Calculated properties

formula; symmetry; system; method; remark; calculated energy band gap [eV]; experiment
PbAl2HfO6; P4/mmm; -; RPBE; -; 2.2; -
Ir4MoTi; F-43m, #216; -; DFT (PBEsol); -; 0.0; -
chalcopyrite CuGaSe2; -; uniaxially strained by +0.5% along [110]; DFT (PBEsol); doubtful: the gap is so narrow that the bands may be crossed or inverted; 0.1; unstrained CuGaSe2 (chalcopyrite, I-42d): band gap 1.68 eV (300 K)
La3LuO6; R-3; -; SCAN; -; 4.3; -
CaO3Ti; P4mm, #99; -; HSEsol; -; 3.9; CaO3Ti (Pnma): band gap 3.4 eV (single crystal)
AlGa2In3N6; P3m1, #156; uniaxially strained by +0.5% along [0001]; revPBE+D3(BJ); -; 0.2; -
K4SnTe4; P-43m, #215; -; DFT (PBE); -; 0.6; -
vacancy-ordered double perovskite Cs2TeCl6; Fm-3m; +2% biaxial strain in the (001) plane, other dimensions held; HSE06@PBE; -; 3.5; unstrained Cs2TeCl6 (Fm-3m): optical gap 3.15 eV (powder, 300 K, UV-vis absorption)
PbSr3F8; C2/m; -; PBE+D3; -; 5.1; -
Al2NP; Pmn21; -; HSE03; -; 0.8; -
HgZnSe2; R3m; +2% biaxial strain in the (0001) plane; r²SCANh; -; 0.8; -
ordered GeSe0.5Te0.5; R-3m, #166; -; GW (G₀W₀@PBE); -; 0.2; -
K2AgInCl6; Fm-3m; -; HSE06@PBE; -; 2.2; -
ordered Sn0.375Si0.625; C2/c, #15; -; PBE0@PBE; -; 1.5; -
S4TaW; -; nanosheet, biaxial strain ε∥ = +3%; DFT (PBEsol); -; 0.0; -
ZrTiO4; Cmmm; +4.5% shear strain between [100] and [010]; DFT (PBE); -; 2.2; unstrained ZrTiO4 (alloy, Pbcn): band gap 3.65 eV (diffuse reflectance at room temperature)
GeO6SiZr; P2, #3; -; LDA+U; -; 4.4; -
Al; R-3m, #166; -; SCAN; -; 0.0; Al (Fm-3m): band gap 0 eV (a metal, no gap)
Hf2NbCr2C5; R3m; no spin; AM05; -; 0.0; -
rhombohedral LaAlO3; R-3c; +1.5% uniaxial strain along [11-20]; PBE0; -; 6.0; unstrained LaAlO3 (R-3c): band gap 5.6 eV (single crystal, optical measurement)
Nb3O8W; Cmmm, #65; biaxial ε∥ = +0.75%, (100) plane; SCAN; -; 0.0; -
CCrN2W2; Amm2, #38; uniaxially strained by -0.5% along [100]; DFT (PBEsol); -; 0.0; -
TaW2MoS8; Pmm2; +2.4% uniaxial strain along [100]; optB86b-vdW; -; 0.0; -
SbP4TaO10; Pc; -1.5% biaxial strain in the (010) plane; HSE06+D3(BJ); -; 2.6; -